{"formula": "BaCO3", "sg": "R-3c", "experiment": "BaCO3 (Pnma): volume = 15.23 Å³/atom (298 K, diffraction)", "xc": "DFT-r2SCAN", "volume [Å3/atom]": 17.1}
{"formula": "Nb2NiO6", "sg": "No. 136", "xc": "r2SCAN+U", "heat of formation [eV atom⁻¹]": -2.62}